Calculated properties

## Pb$_{2}$SeTe (P4/nmm), biaxial ε$_{∥}$ = +0.8%, (001) plane
DFT (PBEsol) results
calculated smallest direct gap: 0.335 eV
lab value: unstrained PbSe0.5Te0.5 (alloy, Fm-3m): band gap 0.3 eV (300 K, optical gap)

## chalcopyrite MgSiAs2 (I-42d), -3% biaxial strain in the (110) plane, other dimensions held
sX-LDA results
calculated smallest direct gap: 1.334 eV
lab value: unstrained MgSiAs2 (I-42d): band gap 1.83 eV

## AlAs$_{2}$Ga$_{4}$P$_{3}$ (R3m)
rMGGAC results
calculated smallest direct gap: 2.506 eV

## calcium magnesium oxide (CaMgO$_{2}$) (P4/nmm)
DD-RSH-CAM results
calculated smallest direct gap: 6.105 eV

## CdP$_{3}$SbSn$_{2}$Zn (P1), at the lattice parameters of MgZnSn$_{2}$P$_{3}$Sb
HSE06 hybrid DFT results
calculated smallest direct gap: 0.948 eV

## MgTl2SiTe4 (I-42m), -1.5% uniaxial strain along [100]
GLLB-SC results
calculated smallest direct gap: 1.569 eV

## I$_{5}$K$_{2}$Li$_{3}$ (C2/m), under +3.6% shear between [001] and [010]
DFT (PBEsol) results
calculated smallest direct gap: 3.858 eV

## tetragonal silicon disulfide (I$\bar{4}$2d), +2.25% strain along [110], no Poisson relaxation
DFT (PBEsol) results
calculated smallest direct gap: 3.131 eV

## indium(III) arsenate (InAsO$_{4}$) (Cmcm)
HSE06 hybrid DFT results
calculated smallest direct gap: 3.715 eV

## cadmium telluride (CdTe), +4.5% strain along [110], no Poisson relaxation
SCAN+rVV10 results
calculated smallest direct gap: 0.756 eV
lab value: unstrained CdTe (zincblende, F-43m): band gap 1.4 eV

## AgGaSTe (I212121)
HSE06 hybrid DFT results
calculated smallest direct gap: 1.573 eV

## Mg$_{2}$S$_{5}$Zn$_{3}$ (I$\bar{4}$m2)
HSE06 hybrid DFT results
calculated smallest direct gap: 3.712 eV